{"formula": "δ-Pd2Al3", "sg": "P-3m1", "case": "-1.5% biaxial strain in the (11-20) plane", "xc": "PBE", "density of states within about 0.2 eV of the Fermi level [states/eV per atom]": 0.232}
{"formula": "ordered Ga₀.₅Al₀.₅Bi", "sg": "P3m1", "xc": "AM05", "density of states within about 0.2 eV of the Fermi level [states/eV per atom]": 0.043}
{"formula": "HfZrTiN3", "sg": "P3m1", "case": "-1.5% biaxial strain in the (0001) plane", "xc": "PBEsol", "remark": "doubtful: the k-mesh, or the interpolation on it, may be too coarse", "density of states within about 0.2 eV of the Fermi level [states/eV per atom]": 0.333}
{"formula": "TiHfCSi", "sg": "R3m", "case": "at a pressure of 6 GPa", "xc": "revTPSS", "density of states within about 0.2 eV of the Fermi level [states/eV per atom]": 0.355, "mean Fermi velocity [10⁵ m/s]": 5.249}
{"formula": "orthorhombic platinum silicide", "xc": "r2SCAN", "density of states within about 0.2 eV of the Fermi level [states/eV per atom]": 0.208}
{"formula": "copper scandium oxide", "sg": "P4/mmm", "xc": "optB88-vdW", "density of states within about 0.2 eV of the Fermi level [states/eV per atom]": 0.298, "mean Fermi velocity [10⁵ m/s]": 5.187}
{"formula": "Ta₆C₂N", "sg": "P312", "case": "ε_biax = +1.5% in the (0001) plane, all other strains zero", "xc": "PBE", "density of states within about 0.2 eV of the Fermi level [states/eV per atom]": 0.336, "energy relative to the unstrained cell [meV/atom]": 11.82, "mean in-plane stress, positive in tension [GPa]": 8.790}
{"formula": "BaSn₂PAs", "sg": "P4mm", "case": "at a pressure of 3 GPa", "xc": "LDA", "remark": "doubtful", "density of states within about 0.2 eV of the Fermi level [states/eV per atom]": 0.398}
{"formula": "La₂RuCuSb₄", "sg": "P4̄m2", "case": "-1% biaxial strain parallel to (100)", "xc": "PBE", "density of states within about 0.2 eV of the Fermi level [states/eV per atom]": 0.724, "spin polarisation near the Fermi level [%]": 1.53, "largest spin moment on one atom [μB]": 0.215, "energy relative to the unstrained cell [meV/atom]": 1.575, "mean in-plane stress, positive in tension [GPa]": -0.971}
{"formula": "TaMoCSi", "sg": "R3m", "case": "+1.6% biaxial strain in the (0001) plane", "xc": "LDA", "density of states within about 0.2 eV of the Fermi level [states/eV per atom]": 0.805, "mean Fermi velocity [10⁵ m/s]": 3.628}
{"formula": "ordered Si₀.₁₂₅Ge₀.₈₇₅", "sg": "Cm", "case": "+2% biaxial strain parallel to (010)", "xc": "GFN1-xTB (tight binding)", "density of states within about 0.2 eV of the Fermi level [states/eV per atom]": 0.049, "energy relative to the unstrained cell [meV/atom]": 7.876, "mean in-plane stress, positive in tension [GPa]": 2.558}
{"formula": "Sn5Ge", "sg": "F222", "case": "-3% biaxial strain in the (001) plane, other dimensions held", "xc": "PBE", "density of states within about 0.2 eV of the Fermi level [states/eV per atom]": 0.407}
{"formula": "WMoGe₂Si₂", "sg": "Amm2", "xc": "r2SCAN", "density of states within about 0.2 eV of the Fermi level [states/eV per atom]": 0.107}
{"formula": "LiTaF3", "sg": "P63/mmc", "xc": "r2SCAN", "density of states within about 0.2 eV of the Fermi level [states/eV per atom]": 0.968}
{"formula": "MoCo2", "sg": "Fd-3m", "xc": "r2SCAN", "density of states within about 0.2 eV of the Fermi level [states/eV per atom]": 0.973, "spin polarisation near the Fermi level [%]": -25.34, "largest spin moment on one atom [μB]": 1.832}
{"formula": "NiAl₅", "sg": "C2/m", "xc": "PBEsol", "density of states within about 0.2 eV of the Fermi level [states/eV per atom]": 0.388}
{"formula": "Sr₂CoMnO₅", "sg": "P4/mmm", "case": "+1.2% axial strain in the [001] direction", "xc": "BLYP", "density of states within about 0.2 eV of the Fermi level [states/eV per atom]": 0.660, "spin polarisation near the Fermi level [%]": -72.99, "largest spin moment on one atom [μB]": 2.908}
{"formula": "HfZr₂TiN₂", "sg": "Amm2", "xc": "PBE", "density of states within about 0.2 eV of the Fermi level [states/eV per atom]": 0.509}
{"formula": "TiTa2C3", "sg": "P-3m1", "case": "on the lattice of HfTa2C3", "xc": "rev-vdW-DF2", "density of states within about 0.2 eV of the Fermi level [states/eV per atom]": 0.337}
{"formula": "Ir₂Co₃Ni", "sg": "C2/m", "case": "+2.4% axial strain in the [001] direction", "xc": "PBEsol", "density of states within about 0.2 eV of the Fermi level [states/eV per atom]": 1.339, "spin polarisation near the Fermi level [%]": -17.93, "largest spin moment on one atom [μB]": 1.620, "energy relative to the unstrained cell [meV/atom]": 6.472, "uniaxial stress, positive in tension [GPa]": 6.940}
{"formula": "Mg2SbTe2", "sg": "P63/mmc", "xc": "PBE+D3(BJ)", "remark": "doubtful", "density of states within about 0.2 eV of the Fermi level [states/eV per atom]": 0.829}
{"formula": "gallium-II", "sg": "I4̄3d", "case": "ε_biax = +1% in the (111) plane, all other strains zero", "xc": "revPBE+D3(BJ)", "density of states within about 0.2 eV of the Fermi level [states/eV per atom]": 0.406}
{"formula": "ferrous chloride", "sg": "R3̄m", "xc": "PBE", "density of states within about 0.2 eV of the Fermi level [states/eV per atom]": 0.760, "mean Fermi velocity [10⁵ m/s]": 1.638, "spin polarisation near the Fermi level [%]": -100, "largest spin moment on one atom [μB]": 3.546, "expt.": "ordered moment 4.4 μB (hexagonal, for Fe, neutron diffraction)"}
{"formula": "hcp Y", "sg": "P63/mmc", "case": "at 4 GPa", "xc": "r2SCAN", "density of states within about 0.2 eV of the Fermi level [states/eV per atom]": 1.776, "mean Fermi velocity [10⁵ m/s]": 2.881}
{"formula": "bcc iron", "xc": "LDA", "density of states within about 0.2 eV of the Fermi level [states/eV per atom]": 1.044, "mean Fermi velocity [10⁵ m/s]": 4.201, "spin polarisation near the Fermi level [%]": 29.95, "shear modulus (Hill average) [GPa]": 118.7, "Young's modulus (Hill average) [GPa]": 308.2, "elastic constant C11 [GPa]": 362.7, "expt.": "shear modulus 82 GPa (polycrystal, electrolytic), Young's modulus 211.4 GPa (293 K, soft), C11 234 GPa (bcc, single crystal, 298 K)"}
{"formula": "CsCl-type TiFe", "xc": "LDA", "remark": "doubtful", "density of states within about 0.2 eV of the Fermi level [states/eV per atom]": 0.306}
{"formula": "Ba₂CoMoO₆", "sg": "P4/mmm", "xc": "PBE", "density of states within about 0.2 eV of the Fermi level [states/eV per atom]": 0.372, "spin polarisation near the Fermi level [%]": -58.88, "largest spin moment on one atom [μB]": 2.324, "expt.": "Ba2CoMoO6 (Fm-3m): ordered moment 2 μB (for Co, 4 K, neutron diffraction)"}
{"formula": "CdCuS2", "sg": "P3m1", "xc": "PBE", "density of states within about 0.2 eV of the Fermi level [states/eV per atom]": 0.538}
{"formula": "NbTaV₂Si₄", "sg": "Pmmm", "case": "in the unit cell of HfTaV₂Si₄", "xc": "PBE", "density of states within about 0.2 eV of the Fermi level [states/eV per atom]": 0.625}
{"formula": "NbV", "sg": "Pm3̄m", "case": "in the unit cell of NbW", "xc": "WC", "density of states within about 0.2 eV of the Fermi level [states/eV per atom]": 1.917, "mean Fermi velocity [10⁵ m/s]": 3.930, "largest spin moment on one atom [μB]": 0.000}
{"formula": "θ-TaN", "sg": "P-6m2", "case": "at 3 GPa", "xc": "PBEsol", "density of states within about 0.2 eV of the Fermi level [states/eV per atom]": 0.035}
{"formula": "HfNbCrN3", "sg": "P3m1", "case": "+2% uniaxial strain along [0001]", "xc": "WC", "density of states within about 0.2 eV of the Fermi level [states/eV per atom]": 0.349, "spin polarisation near the Fermi level [%]": -8.27, "largest spin moment on one atom [μB]": 2.127}